scandium tantalate [Cmc2$_1$, no. 36]; revPBE; calculated bandgap 3.58 eV
BAlNP [R3m], (11-20) surface, 7.9 Å film; PBEsol; EA 4.28 eV
YNbN2S [P-6m2], (11-20) surface, 3.6 Å film; PBEsol; avg. NN distance r$_{NN}$ 2.086 Å; geometric slab thickness excluding atomic radii 5.021 Å; shortest nearest-neighbor distance 1.859 Å
CdZnSnGeO$_6$ [R3, no. 146]; HSE06; calculated bandgap 3.12 eV
BaTeO4 [I41/a]; PBEsol (remark: doubtful); directional harmonic mean hole mass ⟨1/m$_h$*⟩⁻¹ 6.512 m_0
HfSTe [P6$_3$mc, no. 186]; optB86b-vdW (remark: doubtful); N(E) within ~0.2 eV of E$_F$ 0.281 states/eV per atom
MgCdCl4 [C2/m], sheet, 1 layer; HSE06; EA 3.22 eV
InTe [C2/m], (110) surface, 8.3 Å film; r2SCAN+rVV10; calculated min. direct gap 1.072 eV; vs measured: bulk InTe (I4/mcm): band gap = 0.22 eV (polycrystal, optical absorption)
WMoSi4 [C2/m]; PBE (remark: without LO-TO splitting); highest Γ-point phonon frequency 429 cm⁻¹
cubic double perovskite barium zinc tungstate; PBEsol; relative permittivity ε$_r$ (electronic contribution, averaged over directions) 4.995; isotropically averaged refractive index n(λ → ∞) 2.235; birefringence Δn (n$_e$ − n$_o$) 0.000
Ag$_4$BrCl$_3$ [P$\bar{4}$3m, no. 215]; HSE06+D3(BJ) (remark: doubtful: it includes the strain energy of another functional's geometry); excess enthalpy over a mechanical mixture of F$\bar{4}$3m AgBr and F$\bar{4}$3m AgCl 0.836 meV atom⁻¹
Hf$_3$S$_3$TeSe$_2$ [C2/m, no. 12]; PET-OMAD-S (machine-learned potential) (remark: doubtful: it includes the strain energy of another functional's geometry); excess enthalpy over a mechanical mixture of P$\bar{3}$m1 HfSSe and P$\bar{3}$m1 HfSTe 1.436 meV atom⁻¹
Cs2 F3 H3 Mn1 [Fmm2, no. 42]; PBEsol; formation enthalpy -1.47 eV per atom
SrPd$_2$Ge$_2$ [I4/mmm, no. 139], (100)-oriented surface, 4.4-Å-thick slab; WC; N(E) within ~0.2 eV of E$_F$ 0.592 states/eV per atom
marcasite-type ruthenium diarsenide [Pnnm, no. 58], Ir$_{Ru}$ center, on 1 of 8 sublattice sites; PBE (remark: doubtful); total spin magnetic moment of the cell 0.355 μB; maximum atom-resolved spin moment 0.070 μB
VGaSb [P3112], (0001) surface, 11.6 Å film; PBEsol; surface formation energy 1.21 J/m2
VPtNi [Imm2]; SevenNet-0 (machine-learned potential); volume 13.1 Å³ per atom
zincblende zinc selenide [F$\bar{4}$3m, no. 216], (110)-oriented surface, 12.2-Å-thick slab; LDA+U (remark: doubtful: it includes the strain energy of another functional's geometry); surface formation energy 0.53 J/m2; vs measured: surface energy = 0.6 J/m² ((110) face, fracture energy, fracture experiments)
LiCr$_3$O$_8$ [Pnnm, no. 58], neutral O$_{i}$ center, supercell size: 48 atoms; r²SCAN (remark: not the ground state); total spin magnetic moment of the cell 12 μB; maximum atom-resolved spin moment 2.300 μB
ScInAl2Zn2O8 [Pm]; WC; excess enthalpy over a mechanical mixture of R3m InAlZnO$_4$ and R3m ScAlZnO$_4$ 13.24 meV atom⁻¹
BiSbTe3 [R3m]; PBE+D3(BJ) (remark: doubtful: the gap is so narrow that the bands may be crossed or inverted); calculated min. direct gap 0.081 eV
In$_4$Ga$_2$Se$_5$S, neutral Ga$_{In}$ center (site 2 of 4) in a sheet, supercell size: 36 atoms; PBE (remark: doubtful); valence band maximum below the vacuum level 5.95 eV
zinc telluride [P6$_3$mc, no. 186], (10$\bar{1}$0)-oriented surface, 5.0-Å-thick slab; SevenNet-l3i5+D3(BJ) (machine-learned potential); surface formation energy 0.60 J/m2; vs measured: ZnTe (F-43m): surface energy = 0.56 J/m² ((110) face, fracture energy, fracture experiments)
Bi$_4$O$_4$TeSe [Cmmm, no. 65]; PBEsol; volume 19.1 Å³ per atom